First-principles data

cubic Si4Ge3C (#215) (-1% strain applied along the [111] axis) was studied in DFT (PBE), where its lattice constant a equals 5.288 Å, its density equals 3.845 g/cm³, its mean distance to the nearest neighbour equals 2.160 Å, its shortest distance from C to its first shell of neighbours equals 2.020 Å, its longest distance from C to its first shell of neighbours equals 2.032 Å and its mean transverse strain equals 0.181 %.
tetragonal AgLi5O2S (#123) was studied in DFT (PBEsol), where its lattice constant a equals 3.782 Å, its lattice constant c equals 8.117 Å, its density equals 2.955 g/cm³, its mean distance to the nearest neighbour equals 2.014 Å, its shortest distance from Li to its first shell of neighbours equals 1.920 Å and its longest distance from Li to its first shell of neighbours equals 2.036 Å.
Within DFT (PBEsol), orthorhombic Ru3VZr2Si3 (#38) (-3% strain applied along the [100] axis) is found to have a lattice constant a of 3.528 Å, a lattice constant b of 11.21 Å, a lattice constant c of 6.685 Å, a density of 7.796 g/cm³, a mean distance to the nearest neighbour of 2.498 Å and a shortest distance from Zr to its first shell of neighbours of 2.722 Å.
orthorhombic Mn3Ni2O8 (#64) was studied in PBE+U, where its lattice constant a equals 5.809 Å, its lattice constant b equals 11.47 Å and its lattice constant c equals 8.396 Å.
K2VCrF8 (P2/c) was studied in PBE+U, where its lattice constant a equals 7.608 Å, its lattice constant b equals 6.301 Å, its lattice constant c equals 10.77 Å and its β of the conventional cell equals 134.9 °.
NiAs-type CrAs (#194) was studied in DFT (PBEsol), where its lattice constant a equals 3.580 Å, its lattice constant c equals 5.520 Å, its density equals 6.880 g/cm³ and its mean distance to the nearest neighbour equals 2.485 Å. When CrAs (B31 (MnP type), Pnma) is measured, the density is 6.81 g/cm³.
Within r2SCAN meta-GGA, rock-salt TiC (#225) is found to have a lattice constant a of 4.333 Å, a density of 4.889 g/cm³, a mean distance to the nearest neighbour of 2.167 Å, a shortest distance from Ti to its first shell of neighbours of 2.167 Å and a longest distance from Ti to its first shell of neighbours of 2.167 Å. Experiment gives it a = 4.325 Å (fcc (rock-salt)) and a density of 4.93 g/cm³ (cubic, 293 K).
orthorhombic TiHfSrBaO6 (#47) (-1% isotropic strain within the (100) plane) was studied in DFT (PBEsol), where its lattice constant a equals 4.075 Å, its lattice constant b equals 5.631 Å, its lattice constant c equals 5.634 Å, its density equals 7.030 g/cm³, its mean distance to the nearest neighbour equals 2.141 Å and its shortest distance from Ba to its first shell of neighbours equals 2.815 Å.
Within DFT (PBEsol), monoclinic Ga3In3P2As4 (#8) is found to have a lattice constant a of 17.91 Å, a lattice constant b of 4.102 Å, a lattice constant c of 8.230 Å, a density of 5.170 g/cm³, a mean distance to the nearest neighbour of 2.456 Å and a β of the conventional cell of 103.5 °.
Within rev-vdW-DF2, trigonal GeSiCSn (#156) is found to have a lattice constant a of 3.120 Å, a lattice constant c of 8.278 Å, a density of 5.508 g/cm³ and a mean distance to the nearest neighbour of 2.159 Å.
Within DFT (PBEsol), alpha-NaFeO2-type HfSrN2 (#166) is found to have a lattice constant a of 3.317 Å, a lattice constant c of 17.59 Å, a density of 8.744 g/cm³ and a mean distance to the nearest neighbour of 2.332 Å. Experimentally, HfSrN2 (R-3m) has a = 3.345, c = 17.678 Å (powder X-ray diffraction).
tetragonal AlGaSc3N5 (#107) (-1.5% isotropic strain within the (001) plane) was studied in r2SCAN meta-GGA, where its lattice constant a equals 3.065 Å, its lattice constant c equals 22.08 Å, its density equals 4.830 g/cm³, its mean distance to the nearest neighbour equals 2.138 Å, its shortest distance from Al to its first shell of neighbours equals 2.093 Å and its longest distance from Al to its first shell of neighbours equals 2.167 Å.
Within DFT (PBEsol), Cs2NaCoF6 (R-3m) (+0.5% biaxial strain in the (0001) plane) is found to have a lattice constant a of 6.246 Å, a lattice constant c of 30.03 Å, a density of 4.533 g/cm³, a mean distance to the nearest neighbour of 2.200 Å, a shortest distance from F to its first shell of neighbours of 1.929 Å and a longest distance from F to its first shell of neighbours of 1.936 Å. When unstrained Cs2NaCoF6 (R-3m) is measured, a = 6.23, c = 30.32 Å (powder, X-ray diffraction).
trigonal PtSn3Se8 (#164) (+2% isotropic strain within the (0001) plane) was studied in rev-vdW-DF2, where its lattice constant a equals 3.924 Å, its lattice constant c equals 22.42 Å, its density equals 6.570 g/cm³, its mean distance to the nearest neighbour equals 2.717 Å, its shortest distance from Se to its first shell of neighbours equals 2.572 Å and its longest distance from Se to its first shell of neighbours equals 2.771 Å.
tetragonal SrBaF4 (#129) (+0.5% isotropic strain within the (001) plane) was studied in DFT (PBEsol), where its lattice constant a equals 4.217 Å, its lattice constant c equals 11.92 Å, its density equals 4.714 g/cm³, its mean distance to the nearest neighbour equals 2.567 Å, its shortest distance from Sr to its first shell of neighbours equals 2.533 Å and its longest distance from Sr to its first shell of neighbours equals 2.538 Å.
LaLuY2O6 (Pm) (-1% uniaxial strain along [010]) was studied in r2SCAN meta-GGA, where its lattice constant a equals 5.878 Å, its lattice constant b equals 3.635 Å, its lattice constant c equals 6.584 Å, its density equals 6.939 g/cm³, its mean distance to the nearest neighbour equals 2.266 Å and its shortest distance from O to its first shell of neighbours equals 2.167 Å.
Within DFT (PBE), Sc4AlN5 (R-3m) (-1.5% uniaxial strain along [11-20]) is found to have a lattice constant a of 3.141 Å, a lattice constant c of 38.41 Å, a density of 4.245 g/cm³, a mean distance to the nearest neighbour of 2.192 Å, a shortest distance from Al to its first shell of neighbours of 2.111 Å and a longest distance from Al to its first shell of neighbours of 2.169 Å.
tetragonal PtCoFe6 (#123) (+0.5% isotropic strain within the (001) plane) was studied in DFT (PBEsol), where its lattice constant a equals 4.063 Å, its lattice constant c equals 5.727 Å, its density equals 10.35 g/cm³, its mean distance to the nearest neighbour equals 2.464 Å, its shortest distance from Co to its first shell of neighbours equals 2.442 Å and its longest distance from Co to its first shell of neighbours equals 2.442 Å.
orthorhombic CoCs2AsI (#46) was studied in DFT-LDA, where its lattice constant a equals 6.369 Å, its lattice constant b equals 14.33 Å, its lattice constant c equals 7.437 Å, its density equals 5.152 g/cm³ and its mean distance to the nearest neighbour equals 2.789 Å.
Within DFT (PBE), NbVN2 (Pmma) (+0.5% biaxial strain in the (010) plane) is found to have a lattice constant a of 5.405 Å, a lattice constant b of 2.891 Å, a lattice constant c of 5.031 Å, a density of 7.261 g/cm³, a mean distance to the nearest neighbour of 2.144 Å and a shortest distance from N to its first shell of neighbours of 2.138 Å.
rhombohedral ZrAl2SrO6 (#155) (at 4.5 gigapascals) was studied in DFT (PBEsol), where its lattice constant a equals 5.227 Å, its lattice constant c equals 12.62 Å, its density equals 5.485 g/cm³, its mean distance to the nearest neighbour equals 1.943 Å and its mean distance from the Sr site to its 3 nearest neighbours equals 2.349 Å.
Within PBE+D3(BJ), ReWMo2S8 (P-6m2) is found to have a lattice constant a of 3.146 Å, a lattice constant c of 24.00 Å, a density of 6.605 g/cm³ and a mean distance to the nearest neighbour of 2.400 Å.
Within r2SCAN meta-GGA, monoclinic Al2In4As5Sb (#8) (+2% isotropic strain within the (100) plane) is found to have a lattice constant a of 14.04 Å, a lattice constant b of 4.362 Å, a lattice constant c of 12.34 Å, a density of 4.938 g/cm³, a mean distance to the nearest neighbour of 2.555 Å and a shortest distance from As to its first shell of neighbours of 2.450 Å.
Sr2TlAsI2 (P-6m2) (+2.25% biaxial strain in the (0001) plane) was studied in DFT (PBE), where its lattice constant a equals 4.669 Å, its lattice constant c equals 12.81 Å, its density equals 4.863 g/cm³, its mean distance to the nearest neighbour equals 3.376 Å, its shortest distance from Sr to its first shell of neighbours equals 3.193 Å and its longest distance from Sr to its first shell of neighbours equals 3.590 Å.